First-principles data

SnSi3 in P-4m2, -1.5% uniaxial strain along [100]
functional: GGA-PBEsol
volume: 23 Å³ per atom

tetragonal Na2ScCl5 in P4/mmm, No. 123
functional: WC
volume: 29 Å³ per atom

antiperovskite Ca3SnO, under biaxial strain of -0.75% in the (111) plane
functional: r²SCAN
volume: 22 Å³ per atom
experiment: unstrained Ca3SnO (Pm-3m): volume = 22.59 Å³/atom (diffraction)

monoclinic SrCaMgTeO6 in Cm, No. 8
functional: optPBE-vdW
volume: 13 Å³ per atom

tetragonal TaAgNiCu in I-4m2, No. 119
functional: MACE-MPA-0 (machine-learned potential)
volume: 14 Å³ per atom

monoclinic LaHTeSe in Pm, No. 6
functional: HSE
volume: 28 Å³ per atom

zinc-blende ZnSe, under biaxial strain of +1% in the (110) plane
functional: PET-MAD-S 1.6 (machine-learned potential)
volume: 23 Å³ per atom
experiment: unstrained ZnSe (F-43m): volume = 22.55 Å³/atom (diffraction)

tetragonal TiRuPtAl in P4mm, No. 99
functional: TPSS
volume: 14 Å³ per atom

Ba3La4S9 in R3
functional: r²SCAN
volume: 32 Å³ per atom

V3Mo2 in R-3m
functional: DFT-LDA
volume: 13 Å³ per atom

La2Al3Sn in Pmm2
functional: GGA-PBEsol
volume: 25 Å³ per atom

NbAl in Cmcm
functional: PET-OMat-S (machine-learned potential)
volume: 17 Å³ per atom

InGa2Al3Sb6 in P3m1, +2% biaxial strain in the (11-20) plane
functional: AM05
volume: 31 Å³ per atom

triclinic Sc4La3BiO12 in P1, No. 1, under biaxial strain of +1% in the (001) plane
functional: r²SCAN
volume: 14 Å³ per atom

cubic Ba2HfFeO6 in Fm-3m, No. 225
functional: BEEF-vdW
volume: 14 Å³ per atom

S in Cmme
functional: rev-vdW-DF2
volume: 24 Å³ per atom
experiment: S (Fddd): volume = 25.76 Å³/atom (298 K, diffraction)

monoclinic InNbO4 in P2/c, No. 13, under an applied pressure of 4 GPa
functional: HSE
volume: 12 Å³ per atom
experiment: InNbO4 (P2/c) at ambient pressure: volume = 11.96 Å³/atom (diffraction)

orthorhombic TaNbC in Fmmm, No. 69
functional: GGA-PBEsol
volume: 13 Å³ per atom

rhombohedral CdZnTe2 in R3m, No. 160
functional: vdW-DF-C09
volume: 32 Å³ per atom

orthorhombic Ga2AlPSb2 in Imm2, No. 44
functional: r²SCAN
volume: 26 Å³ per atom

orthorhombic Zr2TiSi6 in C222, No. 21
functional: GGA-PBEsol
volume: 16 Å³ per atom

tetragonal Hf3Cu2Zn in P4/mmm, No. 123
functional: HSE
volume: 17 Å³ per atom

Ga2TeSe in R3m
functional: r²SCAN+D3(BJ)
volume: 27 Å³ per atom

monoclinic NaLuAs2O7 in C2, No. 5
functional: GGA-PBEsol
volume: 14 Å³ per atom